PET-MAD-S 1.6 (machine-learned potential) gives monoclinic HgBi2F8 (C2/m) a volume per atom of 15.3 Å³/atom. PBEsol+DMFT gives orthorhombic ordered MoSi0.5Ge1.5 (Amm2) a maximum long-time d-shell magnetic moment in the paramagnetic phase of 0.065 Bohr magnetons, an instantaneous d-shell moment (maximum over sites) of 1.700 Bohr magnetons and an effective mass enhancement of 1.064. HSE gives rhombohedral TiMoC2 (R3m) a theoretical E_g of 0.00 eV. PET-MAD-S 1.6 (machine-learned potential) predicts that CaGa2SiN4 (I-42m) has a Voigt–Reuss–Hill shear modulus of 78.69 GPa, a modulus of elasticity (Hill average) of 202.8 GPa, a single-crystal elastic constant C11 of 309.3 GPa, a single-crystal elastic constant C12 of 112.2 GPa, a single-crystal elastic constant C13 of 141.8 GPa and a single-crystal elastic constant C33 of 147.5 GPa. GGA-PBEsol gives tetragonal FeCo2Sb (I4/mmm) (biaxially strained by -1.5% in the (001) plane) (remark: without LO-TO splitting) a highest-frequency Γ mode without LO–TO splitting of 246 cm-1. evGW@r2SCAN gives orthorhombic Mg2BiN3 (Cmc21) a theoretical E_g of 1.68 eV. r2SCAN+D3(BJ) predicts that Li3PO4 (I-42m) has a theoretical E_g of 6.81 eV. In experiments on Li3PO4 (Pnma), the optical gap is 8.37 eV (single crystal, 78 K, optical absorption edge at K = 100 cm-1). r²SCAN predicts that Ge2Si3 (R3m) has a lowest optical-branch frequency at the BZ center (negative for an imaginary mode) of 63.47 cm-1. GGA-PBEsol predicts that BaF2 (P-62m) has an E_form of -3.87 eV atom⁻¹. When BaF2 (Fm-3m) is measured, the formation enthalpy is -1207.6 kJ/mol (298 K). r²SCAN predicts that BiAsO4 (I41/a) has a volume per atom of 12.7 Å³/atom. When it is measured, the volume is 12.58 Å³/atom (diffraction). HSE predicts that Ta2Mo3 (Fmmm) has a lowest optical-branch frequency at the BZ center (negative for an imaginary mode) of 84.09 cm-1. mBJ predicts that K2Li4PSb (Pmm2) (remark: doubtful) has a directionally averaged hole effective mass (harmonic mean) of 0.526 m_0. r²SCAN predicts that trigonal MnRu3Ga2 (P-3m1) has a volume per atom of 13.4 Å³/atom. DD-RSH-CAM predicts that tetragonal ordered Hf0.5Ti0.5O2 (P-421m) has a theoretical minimum direct band gap of 5.164 eV. PET-OMAD-S (machine-learned potential) gives Ga5AsSb4 (R3m) (remark: metallic, and in good metals electrons carry most of the heat; the lattice part leaves out scattering by electrons, so may be too high) a lowest optical-branch frequency at the BZ center (negative for an imaginary mode) of 31.67 cm-1, a mean κ_lat (T = 300 K) of 16.29 W m⁻¹ K⁻¹, a basal-plane (⊥ c) lattice thermal conductivity at room temperature of 17.17 W m⁻¹ K⁻¹ and a Tr(κ_L)/3 at room temperature with zero isotopic mass variance of 16.56 W m⁻¹ K⁻¹. HSE predicts that wurtzite-stannite Cu2CdSiSe4 (+2% uniaxial deformation along [100]) has a volume per atom of 22.9 Å³/atom. LDA predicts that trigonal SnGe4Si7 (P3m1) has an E_form of 0.06 eV atom⁻¹. HSE predicts that monoclinic RbK2TlBr4 (P2/m) has a θ_D^el of 137.2 K. r²SCAN gives Mg2Zn3O5 (Imm2) a m_e* of 0.28 m_0. GGA-PBEsol predicts that tetragonal ZrNbV2Ge2 (P4mm) has a single-crystal elastic constant C33 of 345.3 GPa, a single-crystal elastic constant C44 of 85.84 GPa, a polarization-averaged intraband plasma energy of 3.592 eV, a ħω_p,ab of 3.934 eV, a ħω_p,c of 2.785 eV and a ⟨ρλ⟩ (orientational average) of 16.08 10⁻¹⁶ Ω m². GGA-PBEsol gives chalcopyrite CuAlSe2 a volume per atom of 21.3 Å³/atom. Experiment gives it a volume of 21.54 Å³/atom (diffraction). SG4 gives trigonal CaMg5P4 (P-3m1) a directionally averaged hole effective mass (harmonic mean) of 0.302 m_0, a Voigt–Reuss–Hill shear modulus of 36.86 GPa, a modulus of elasticity (Hill average) of 92.62 GPa, a single-crystal elastic constant C11 of 118.6 GPa and a single-crystal elastic constant C12 of 51.11 GPa. r²SCAN gives BaBiO2Cl (Cmcm) a crystallographic density D_x of 6.220 g/cm3, a mean NN distance of 2.508 Å, an a-axis length of 5.919 Å, a b-axis lattice constant of 13.07 Å, a unit cell dimension c of 5.712 Å and a mean Ba-site bond distance (CN = 4) of 2.660 Å. When it is measured, a = 5.88, b = 12.945, c = 5.677 Å (single crystal, single-crystal X-ray diffraction, on the paper's own axes). MACE-MPA-0 (machine-learned potential) gives tetragonal La2W4Pb2SiGeC2 (I4mm) a volume per atom of 18.7 Å³/atom. GGA-PBEsol gives B19 VPt (+3% uniaxial deformation along [001]) a lowest optical-branch frequency at the BZ center (negative for an imaginary mode) of 92.95 cm-1. r2SCAN-L gives monoclinic AlGaSb2O8 (P2) (biaxially strained by +0.5% in the (001) plane) a theoretical E_g of 2.14 eV. MACE-MPA-0+D3(BJ) (machine-learned potential) gives rhombohedral In3Ga5P2As6 (R3m) a single-crystal elastic constant C44 of 24.08 GPa, a Poisson's ratio from the Hill-averaged bulk and shear moduli of 0.312, a H_V (empirical estimate) of 4.276 GPa, a v_L (polycrystal) of 4.494 km s⁻¹, a polycrystalline shear wave velocity of 2.347 km s⁻¹ and a θ_D^el of 269.8 K. LDA predicts that TlNbOBr4 (C2) has a theoretical E_g of 0.98 eV. HSE gives cubic ZrFeRhGa (F-43m) (biaxially strained by +0.75% in the (001) plane) a volume per atom of 14.7 Å³/atom. RPA@r2SCAN gives PtCu2Al (F-43m) an E_form of -0.47 eV atom⁻¹. rSCAN predicts that rhombohedral CsNa2LaI6 (R3) (remark: doubtful: it includes the strain energy of another functional's geometry) has an E_form of -1.77 eV atom⁻¹. GGA-PBEsol gives GeSi5C2 (Pmm2) a density of states N(E) averaged over approximately E_F ± 0.2 eV of 0.123 states/eV per atom.